hexagonal WC (P-6m2), (10-10) in-plane biaxial strain of +0.75% by GGA-PBEsol -> atomic volume 10 Å³ per atom [experiment: unstrained WC (P-6m2): volume = 10.38 Å³/atom (300 K, diffraction)]
half-Heusler FeVSb, under an applied pressure of 4 GPa by GGA-PBEsol (remark: without LO-TO splitting) -> highest Γ-point phonon frequency 294 1/cm
AlB2N2P (I-4m2) by r²SCAN+rVV10 -> electron effective mass m* 0.35 m_e
Al₃GaN₄ (I-42m), (100) in-plane biaxial strain of -4.5%, no out-of-plane cell relaxation by GGA-PBEsol -> mean NN distance 1.843 angstrom, shortest N–X distance (X in the first shell) 1.834 angstrom, maximum first-shell bond length around nitrogen 1.896 angstrom
LuKS₂ (R-3m) by GGA-PBEsol -> bulk elastic modulus 49 GPa
ZnSiN₂ (P3m1) by GGA-PBEsol -> electron effective mass m* 0.24 m_e
rutile GeO₂, (001) in-plane biaxial strain of +1.5% by rigid-ion Morse (force field) -> energy relative to the unstrained structure 6.242 meV atom⁻¹, direction-averaged in-plane stress σip (positive for tension) 6.819 GPa
ZnTe (F-43m) by GGA-PBEsol (remark: without LO-TO splitting) -> highest Γ-point phonon frequency 182 1/cm [experiment: highest zone-centre phonon = 177 cm⁻¹ (zinc blende, single crystal, 300 K, off-resonance Raman)]